Computed values

## MgZnO2 [Cm], +1.5% biaxial strain in the (001) plane
LDA results
elastic strain energy: 2.901 meV atom⁻¹
mean in-plane normal stress in the tension-positive convention: 2.646 GPa

## Co$_2$GeSi [P2$_1$]
PBEsol results
lowest zone-center optical phonon frequency (negative if imaginary): 121.1 1/cm

## Au$_8$O$_3$S [P-42m], (001) plane strained biaxially by -0.8%
PW91 results
computed smallest valence-to-conduction band gap at the same k-point: 0.422 eV

## MgGe$_2$O$_3$ [P4mm]
LDA results
electron effective mass m*: 0.44 mₑ

## Cd$_3$S$_2$Se [P2/m]
PBEsol results
volume: 20.6 Å³/atom

## CrMoN$_2$ [P4/mmm], with the lattice vectors of CrNbN$_2$
PBEsol results
net magnetic moment μ: 0.48 μ_B/atom

## HfZr$_3$O$_8$ [P-4m2], (001) plane strained biaxially by +1.6%, remaining dimensions unchanged
rev-vdW-DF2 results
electron effective mass m*: 0.85 mₑ

## PtNiCu2 [R-3m]
MACE-MPA-0 (machine-learned potential) results
remark: without LO-TO splitting
maximum zone-center phonon frequency (no LO-TO splitting): 253 1/cm

## InSbTe$_3$ [Cm], under 0.5 GPa pressure
PBE0 results
computed energy band gap: 1.10 eV

## Ti$_2$HfMoSi$_4$ [Pmm2]
PBE results
remark: doubtful
a: 3.075 angstrom
unit-cell edge length b: 8.239 angstrom
lattice parameter c: 4.941 angstrom

## B1 CdTe
PBE results
volume: 28.5 Å³/atom
experiment: CdTe (F-43m): volume = 34.01 Å³/atom (diffraction)

## CuBe$_2$As$_2$ [P-3m1]
PBE results
D(E) averaged from about 0.2 eV below to about 0.2 eV above E$_F$: 0.278 states/eV per atom

## CdHfAs$_2$O$_8$ [I-4m2], (001) plane strained biaxially by -0.8%
CHGNet 0.3.0 (machine-learned potential) results
volume: 12.5 Å³/atom

## In$_6$As$_5$N [P31m]
MACE-MPA-0 (machine-learned potential) results
volume: 26.7 Å³/atom

## InGaS$_3$ [C2/m]
HSE06@PBE results
computed smallest valence-to-conduction band gap at the same k-point: 1.190 eV
experiment: InGaS3 (P61): band gap = 2.73 eV (imaging spectroscopic ellipsometry)

## CuNiSeTe [R3m], under 8 GPa pressure
r2SCAN results
D(E) averaged from about 0.2 eV below to about 0.2 eV above E$_F$: 0.528 states/eV per atom
mean magnitude of the group velocity on the Fermi surface: 5.816 10⁵ m/s

## SnGeO2 [P4/nmm], +3% biaxial strain in the (001) plane
r2SCAN+rVV10 results
volume: 16.0 Å³/atom

## Sr2MnSeO6 [C2/m]
PBE+U results
net magnetic moment μ: 0.00 μ_B/atom

## orthorhombic HgSO4 [Pmn21], constrained to the CdSO4 lattice
PBE results
electron effective mass m*: 0.36 mₑ

## SrZrO$_3$ [Imma]
PBEsol results
total (electronic + ionic) dielectric constant: 43.3
experiment: SrZrO3 (Pnma): static permittivity = 30 (ceramic, at 11 GHz)

## Ge-III, +1.2% uniaxial deformation along [110]
PBE results
computed energy band gap: 0.21 eV

## LiIrAl$_2$ [Fm-3m]
PBEsol results
bulk modulus: 145 GPa

## fcc Al
PBEsol results
D(E) averaged from about 0.2 eV below to about 0.2 eV above E$_F$: 0.391 states/eV per atom
mean magnitude of the group velocity on the Fermi surface: 14.95 10⁵ m/s
arithmetic mean of the Voigt and Reuss shear moduli: 34.67 GPa
VRH Young's modulus: 91.31 GPa
elastic modulus C$_{11}$: 122.0 GPa
elastic modulus C$_{12}$: 63.48 GPa
experiment: shear modulus = 26.5 GPa (fcc, polycrystal), Young's modulus = 70 GPa (bulk), C11 = 108 GPa (fcc, single crystal, 298 K), C12 = 61.9 GPa (0 K, adiabatic)

## ZrTiN$_2$I$_2$ [Pmm2]
B3LYP results
computed energy band gap: 1.69 eV

## ScInAl2N4 [P3m1]
r2SCAN results
computed smallest valence-to-conduction band gap at the same k-point: 1.956 eV

## Pt$_2$SiGe [Pmc2$_1$], -0.75% uniaxial deformation along [100]
PBE results
computed energy band gap: 0.00 eV

## Sn$_5$Si$_3$ [P-43m]
PBEsol results
bulk modulus: 55 GPa

## SnSiO4 [P2], -2% uniaxial strain along [010]
r2SCAN results
longest Si–neighbour distance in the first coordination sphere: 1.645 angstrom
average strain perpendicular to the loading direction: 0.393 %

## HfSe2, sheet
PBE results
electron affinity χ: 4.94 eV

## Hg4InFeO7 [P63/mmc]
r2SCAN results
net magnetic moment μ: 0.37 μ_B/atom

## KSn2Cl5 [I4/mcm], at 1 GPa
PBE results
remark: without LO-TO splitting
maximum zone-center phonon frequency (no LO-TO splitting): 241 1/cm

## W$_6$Co$_2$Ni$_4$B [Fd-3m]
PBE results
a: 10.95 angstrom